Simulation summary

Within DFT-PBEsol, Ta₅VAu₂ in No. 115 is found to have a cell volume per atom of 16.9 Å^3/atom. Within DFT-r2SCAN, TiRh₄Cd₂Al in No. 123 is found to have a cell volume per atom of 15.1 Å^3/atom. NiAs-type aluminium phosphide was studied in DFT-PBEsol, where its cell volume per atom equals 15.9 Å^3/atom. Within rev-vdW-DF2, HfZrSe₂Te₂ in No. 164 ((2,2) superlattice) is found to have a cell volume per atom of 27.6 Å^3/atom. Within DFT-PBEsol, VNiSi in No. 194 is found to have a cell volume per atom of 11.7 Å^3/atom. Within DFT-PBEsol, TaCo2 in Fd-3m is found to have a cell volume per atom of 12.2 Å^3/atom. As measured, TaCo2 (Fd-3m) has a volume of 12.59 Å³/atom (diffraction). Within EAM (force field), ω-titanium is found to have a cell volume per atom of 18.1 Å^3/atom. In experiments on Ti (P63/mmc), the volume is 17.66 Å³/atom (diffraction). Within OFR2, Zr₃AlC in No. 221 is found to have a cell volume per atom of 18.2 Å^3/atom. Within DFT-r2SCAN, Y₂Hf₄C₃N₃ in No. 10 ((1,1) superlattice) is found to have a cell volume per atom of 13.0 Å^3/atom. Within SevenNet-l3i5 (machine-learned potential), Ba₆SnGeO₂ in No. 51 ((2,2) superlattice) is found to have a cell volume per atom of 33.1 Å^3/atom. Within DFT-r2SCAN, RbBrCl₂ in No. 166 is found to have a cell volume per atom of 30.6 Å^3/atom. Within DFT-PBEsol, cubic Laves phase LaAl2 in Fd-3m is found to have a cell volume per atom of 21.8 Å^3/atom. Nb₂Fe₃Pt₃ in No. 47 was studied in MACE-MPA-0 (machine-learned potential), where its cell volume per atom equals 14.4 Å^3/atom. Within SevenNet-l3i5 (machine-learned potential), Ni₂Cu in No. 164 is found to have a cell volume per atom of 11.1 Å^3/atom. Fe₂Pt₃Ni in No. 123 was studied in DFT-PBEsol, where its cell volume per atom equals 13.2 Å^3/atom. Within DFT-r2SCAN, Eu2Li2Te2HF in P-4m2 (1 + 1 superlattice) is found to have a cell volume per atom of 21.3 Å^3/atom.